{"formula": "orthorhombic Y₃Ni₂Zn₉", "sg": "Immm, no. 71", "case": "double counting: fixed, bands: r2scan, kelvin: 600", "xc": "r2SCAN+DMFT at 600 K with a fixed double counting, paramagnetic", "DMFT gap in the paramagnetic phase [eV]": 0.0, "DMFT quasiparticle mass enhancement m*/mb": 1.05, "DMFT electronic specific heat coefficient per formula unit [mJ/(mol K²)]": 22.8, "largest persistent on-site moment along one axis in the paramagnetic DMFT solution [μB]": 0.05, "largest DMFT instantaneous on-site magnetic moment (z component) [μB]": 0.93}
{"formula": "tetragonal SrNi₂Ge₂", "sg": "I4/mmm, no. 139", "xc": "the RPA on formation and cohesion (on r2SCAN's orbitals)", "RPA cohesive energy [eV per atom]": 4.04, "E_f (RPA) [eV per atom]": -0.48}
{"formula": "orthorhombic ScMg₂Al", "sg": "Pmmm, no. 47", "xc": "r2SCAN meta-GGA", "formation energy from the elements [eV per atom]": -0.20}
{"formula": "monoclinic Mg₂MnTa₂O₈", "sg": "C2/c, no. 15", "xc": "r2SCAN+U", "calculated density [g/cc]": 6.64, "energy above the lowest-energy combination of other phases [meV/atom]": 9}
{"formula": "Chevrel-phase BaMo₆S₈", "xc": "DFT (PBEsol)", "atomic volume [Å3/atom]": 18.8, "measured": "volume 19.54 Å³/atom (177 K, diffraction)"}
{"formula": "Rb2Pb2O3", "sg": "I213", "xc": "HSEsol", "calculated E_gap [eV]": 2.42}
{"formula": "orthorhombic Y₄Co₃Cu", "sg": "Pmm2, no. 25", "xc": "r2SCAN meta-GGA", "remark": "the magnetic order is undecided", "total magnetic moment per atom [μB/atom]": 0.00}
{"formula": "orthorhombic ordered HgTe₀.₇₅Se₀.₂₅", "sg": "Pmn2₁, no. 31", "case": "(100) slab", "xc": "r2SCAN+rVV10", "surface formation energy [J m-2]": 0.23}
{"formula": "hexagonal Zr₅Sn₃", "sg": "P6₃/mcm, no. 193", "case": "(112̄2) slab", "xc": "r2SCAN meta-GGA", "surface formation energy [J m-2]": 1.58}
{"formula": "KNa2YBr6", "sg": "R3", "case": "(10-14) surface", "xc": "r2SCAN+rVV10", "surface formation energy [J m-2]": 0.28}
{"formula": "KSbO3", "sg": "R-3", "case": "(0001) surface", "xc": "r2SCAN+rVV10", "E_vac − E_VBM [eV]": 4.17}
{"formula": "TiMn₂ Laves phase", "case": "(101̄0) slab", "xc": "r2SCAN meta-GGA", "WF [eV]": 4.07}
{"formula": "In2GeS", "sg": "I-42d", "case": "(110) surface", "xc": "r2SCAN meta-GGA", "surface formation energy [J m-2]": 0.50}
{"formula": "tetragonal YMnSi", "sg": "P4/nmm, no. 129", "xc": "r2SCAN meta-GGA", "formation energy from the elements [eV per atom]": -0.67}
{"formula": "Ga2SbP", "sg": "I-42d", "xc": "HSE06 hybrid DFT", "frequency of the most intense Raman mode above 50 cm⁻¹ calculated with HSE06 [1/cm]": 196, "HSE06 differential Raman cross section per unit volume of the most intense peak above 50 cm⁻¹ [10⁻⁹ per cm and steradian]": 2936.9, "sum of HSE06 scattering efficiencies of all Raman peaks above 50 cm⁻¹ excluding longitudinal optical phonons [10⁻⁹ per cm and steradian]": 8374.2, "area of the dominant Raman line normalised to that of the whole spectrum, from the HSE06 hybrid functional [%]": 35, "maximum phonon frequency ω_max at Γ (HSE06, no NAC) [1/cm]": 360}
{"formula": "τ4-FeAl₃Si₂", "sg": "Pbcn, no. 60", "xc": "r2SCAN meta-GGA", "shear modulus [GPa]": 89, "elastic modulus [GPa]": 216}
{"formula": "KAlTe2", "sg": "I4/mcm", "xc": "AFQMC on cohesion (against r2SCAN+rVV10)", "cohesive energy correction ΔE_coh from AFQMC [eV per atom]": -0.09}
{"formula": "double perovskite Ba₂ScNbO₆", "xc": "G₀W₀@r2SCAN, before the exciton", "calculated G₀W₀ quasiparticle gap (excitonic effects neglected) [eV]": 4.64}
{"formula": "B2 ScIr", "sg": "Pm-3m", "xc": "fully quasi-harmonic phonons in HSE06 (with r2SCAN's k-mesh correction)", "directionally averaged coefficient of linear thermal expansion at 300 K from HSE06 within the full quasiharmonic approximation [×10⁻⁶ K⁻¹]": 7.2}
{"formula": "MgCd2S3", "sg": "Cmc21", "xc": "r2SCAN+rVV10", "formation energy from the elements [eV per atom]": -1.07}
{"formula": "Ca4Al6O12S", "sg": "I-43m", "xc": "HSE06 hybrid DFT", "calculated smallest direct gap [eV]": 4.95}
{"formula": "monoclinic CaVSi₂O₆", "sg": "C2/c, no. 15", "case": "(110) slab", "xc": "r2SCAN+U", "E_vac − E_VBM [eV]": 4.16}
{"formula": "Hf2Co", "sg": "I4/mcm", "case": "(321) surface", "xc": "r2SCAN meta-GGA", "surface formation energy [J m-2]": 2.18}
{"formula": "zinc-blende ZnS", "sg": "F-43m", "xc": "the RPA on the bulk modulus (on r2SCAN's orbitals)", "RPA bulk modulus [GPa]": 79.4, "measured": "bulk modulus 77 GPa (zincblende, low-temperature limit)"}